{"compound": "t-selenium", "system": "(0001)-plane biaxial strain: -2.4%", "method": "optB88-vdW", "mean atomic volume [Å3/atom]": 26, "experiment": "unstrained Se (P3121): volume = 26.10 Å³/atom (diffraction)"}
{"compound": "W3MoS3Se5", "space_group": "P3m1", "system": "-2% uniaxial strain along [11-20]", "method": "SevenNet-l3i5+D3(BJ) (machine-learned potential)", "mean atomic volume [Å3/atom]": 19}
{"compound": "Au2Ca3HgSr3Zn", "space_group": "Amm2", "method": "PET-OMAD-S (machine-learned potential)", "mean atomic volume [Å3/atom]": 30}
{"compound": "Sc2O3 (scandium oxide)", "space_group": "R-3", "system": "P = 4 GPa", "method": "r²SCAN", "mean atomic volume [Å3/atom]": 12, "experiment": "Sc2O3 (Ia-3) at ambient pressure: volume = 11.89 Å³/atom (296 K, diffraction)"}
{"compound": "HTaV", "space_group": "Cm", "system": "(001)-plane biaxial strain: +1.5%", "method": "GGA-PBEsol", "mean atomic volume [Å3/atom]": 11}
{"compound": "Li2MnCoP2", "space_group": "P-4m2", "method": "AM05", "mean atomic volume [Å3/atom]": 13}
{"compound": "InGaAs2", "space_group": "P3m1", "method": "GGA-PBEsol", "mean atomic volume [Å3/atom]": 26}
{"compound": "stishovite (silica)", "method": "PET-MAD-S 1.6 (machine-learned potential)", "mean atomic volume [Å3/atom]": 8, "experiment": "volume = 7.77 Å³/atom (diffraction)"}
{"compound": "B3GaN3Sb", "space_group": "Pmm2", "method": "PBE+D3(BJ)", "mean atomic volume [Å3/atom]": 13}
{"compound": "MoO9Re2", "space_group": "P4/mmm", "method": "LDA", "mean atomic volume [Å3/atom]": 13}
{"compound": "CsMgF3 (cesium magnesium fluoride)", "space_group": "Pm-3m", "method": "LDA", "mean atomic volume [Å3/atom]": 14}
{"compound": "MoS2Se2Ti", "space_group": "P3m1", "system": "(0001)-plane biaxial strain: +1.5%", "method": "rVV10", "mean atomic volume [Å3/atom]": 21}
{"compound": "Pb2Pd", "space_group": "I4/mcm", "system": "(001)-plane biaxial strain: -0.5%", "method": "GGA-PBEsol", "mean atomic volume [Å3/atom]": 23, "experiment": "unstrained Pb2Pd (I4/mcm): volume = 22.95 Å³/atom (diffraction)"}
{"compound": "AlBN2", "space_group": "Cm", "system": "(001)-plane biaxial strain: +0.5%", "method": "GGA-PBE", "mean atomic volume [Å3/atom]": 9}
{"compound": "B2 YZn", "space_group": "Pm-3m", "method": "WC", "mean atomic volume [Å3/atom]": 22, "experiment": "volume = 22.90 Å³/atom (diffraction)"}
{"compound": "Cl6HgPb2", "space_group": "I4/mmm", "method": "SevenNet-0 (machine-learned potential)", "mean atomic volume [Å3/atom]": 29}